ZrZnSi [P-6m2]; HSE06; volume: 16.6 Å³/atom
Zn₃NiAg₄ [No. 123]; BEEF-vdW; volume: 16.2 Å³/atom
CaMgSe2 [R3m]; MS2; volume: 23.3 Å³/atom
Zr₄GeC₂S [No. 187]; rev-vdW-DF2; volume: 15.9 Å³/atom
Ag3Ga [Pm-3m], +1.6% biaxial strain in the (111) plane; PBEsol; volume: 16.7 Å³/atom
CdI2-type silicon disulfide [No. 164], uniaxial strain ∥ [11-20]: +0.5%; HSE06+D3; volume: 18.3 Å³/atom; vs expt.: unstrained SiS2 (I-42d): volume = 21.34 Å³/atom (diffraction)
GaInS₂ [No. 160]; r²SCAN+D4; volume: 24.0 Å³/atom
Na₄Br₃F [No. 221]; PBEsol+D3(BJ); volume: 22.2 Å³/atom
zirconium titanate (ZrTiO₄) [No. 5], +1.5% isotropic strain within the (001) plane; r2SCAN; volume: 13.1 Å³/atom
WO3 [P4/nmm]; r2SCAN; volume: 13.9 Å³/atom; vs expt.: volume = 13.83 Å³/atom (diffraction)
Zr₂Hf₂Sc [No. 12]; rev-vdW-DF2; volume: 22.3 Å³/atom
chalcopyrite zinc silicon arsenide, under 0.5 GPa; SevenNet-0 (machine-learned potential); volume: 22.3 Å³/atom
Cd₅Mg₃S₈ [No. 160]; r2SCAN; volume: 24.4 Å³/atom
VCuO₃ [No. 63]; HSE06; volume: 14.3 Å³/atom
PdLaGe₂Si [No. 107], -1% isotropic strain within the (100) plane; HISS; volume: 19.0 Å³/atom
actinium oxide (Ac₂O₃) [No. 164], under 12 GPa; r2SCAN; volume: 16.6 Å³/atom; vs expt.: Ac2O3 (P-3m1) at ambient pressure: volume = 18.16 Å³/atom (diffraction)
NiAu2CuSn2 [Immm], +0.75% uniaxial strain along [001]; PBEsol; volume: 17.3 Å³/atom
AlYO₂S [No. 99]; r2SCAN; volume: 14.6 Å³/atom
GaAlTi₆C₂ [No. 225]; BEEF-vdW; volume: 14.5 Å³/atom
Al2Co [P4/mmm]; EAM (force field); volume: 16.9 Å³/atom
iron digermanide (FeGe₂) [No. 136]; HSE06; volume: 16.1 Å³/atom
In₂AuTi [No. 123]; HSE12s+SOC; volume: 19.0 Å³/atom
Cd₂Zn₂SeS₃ [No. 1]; BLYP; volume: 25.0 Å³/atom
In₄BiNi [No. 123]; r2SCAN; volume: 25.4 Å³/atom
GeSi₂ [No. 141], +0.8% isotropic strain within the (001) plane; GFN1-xTB (tight binding); volume: 23.0 Å³/atom
tetragonal potassium azide [No. 140]; MS1; volume: 17.0 Å³/atom; vs expt.: volume = 16.62 Å³/atom (diffraction)
Ta₃C₂P [No. 194]; N12; volume: 12.1 Å³/atom
magnesium germanium nitride (MgGeN₂) [No. 156]; PBEsol; volume: 12.0 Å³/atom
BiLiOSe [No. 129], -0.75% isotropic strain within the (001) plane; r²SCAN+D3(BJ); volume: 17.3 Å³/atom
Zn₂TaMg [No. 225]; LDA; volume: 15.3 Å³/atom
Zn₄MgS₄Se [No. 160]; LDA; volume: 19.9 Å³/atom
Nb₂VN₃ [No. 8]; PET-OMAD-S (machine-learned potential); volume: 10.0 Å³/atom